Computed values

Crystal, Space group, System, Theory, Result, measured
Fe2AsCl, -, 2D form, DFT-PBE, density of states within about 0.2 eV of the Fermi level 0.455 states/eV per atom; spin polarisation near the Fermi level 32.89 %; largest spin moment on one atom 2.254 μB, -
cubic nickel disilicide, "Fm-3m, cubic", pressure: 6 GPa, DFT-PBEsol, lattice constant a 5.329 Å; density 5.041 g/cm³; mean distance to the nearest neighbour 2.308 Å; shortest distance from Ni to its first shell of neighbours 2.308 Å; longest distance from Ni to its first shell of neighbours 2.308 Å; change in volume -3.394 %, "NiSi2 (Fm-3m) at ambient pressure: density = 4.83 g/cm³; NiSi2 (fluorite, Fm-3m) at ambient pressure: a = 5.395 Å"
Pd2InAl3, Fmm2, -1% biaxial strain in the (100) plane, MACE-MPA-0 (machine-learned potential), "energy relative to the unstrained cell 2.195 meV/atom; mean in-plane stress, positive in tension -2.064 GPa", -
trigonal YGa2N3, "P-3m1, trigonal", -, PET-MAD-S 1.6 (machine-learned potential), elastic constant C44 92.40 GPa; Poisson's ratio (Hill average) 0.303; longitudinal speed of sound in a polycrystal 7.046 km/s; transverse speed of sound in a polycrystal 3.748 km/s; elastic Debye temperature 559.8 K, -
L12 PdCu3, Pm-3m, started as Pm-3m, DFT-PBE, formation energy -0.10 eV/atom, -
rock-salt lead selenide, "Fm-3m, cubic", -, PW91, volume 29.9 Å³/atom, volume = 28.71 Å³/atom (diffraction)
rhombohedral MgPt2In3, "R3m, rhombohedral", -, SCAN, density of states within about 0.2 eV of the Fermi level 0.403 states/eV per atom, -
monoclinic indium monosulfide, "C2/m, monoclinic", (001) in-plane biaxial strain of -0.5%, revPBE+D3(BJ), calculated smallest direct gap 1.416 eV, "unstrained InS (orthorhombic, Pnnm): smallest direct gap = 2.58 eV (single crystal, 10 K, optical absorption)"
cubic magnesium oxide, "Fm-3m, cubic", -0.75% [110] uniaxial strain, PW91, "hole mass (harmonic mean over directions) 0.860 m_e; energy relative to the unstrained cell 0.486 meV/atom; uniaxial stress, positive in tension -2.119 GPa", -
hexagonal gadolinia, "P-3m1, trigonal", (0001) in-plane biaxial strain of -0.5%, DFT-PBEsol, net magnetic moment 2.80 μB/atom, -
hexagonal NbWS2Se2, "P-6m2, hexagonal", -, PBE+D3(BJ), lattice constant a 3.290 Å; lattice constant c 12.27 Å; density 7.199 g/cm³; mean distance to the nearest neighbour 2.500 Å; shortest distance from Nb to its first shell of neighbours 2.463 Å; longest distance from Nb to its first shell of neighbours 2.463 Å, -
orthorhombic PbAl2SnO6, "Imm2, orthorhombic", -, DFT-PBE, mean electron effective mass 0.47 m_e, -